[PET-OMat-S+D3(BJ) (machine-learned potential)] Ga6Se5S (Cm, no. 8): compression modulus = 31 GPa
[HSE] ilmenite lithium niobate: a-axis lattice constant = 5.198 Å, lattice constant c = 14.29 Å, D_calc = 4.404 g/cm^3, average nearest-neighbor distance ⟨dNN⟩ = 1.931 Å, shortest center-to-vertex distance in the Nb coordination polyhedron = 1.875 Å, maximum first-shell bond length around niobium = 2.119 Å [measured: a = 5.212, c = 14.356 Å (powder, Powder X-ray Rietveld refinement); LiNbO3 (R3c): density = 4.7 g/cm³ (single crystal, Li-deficient)]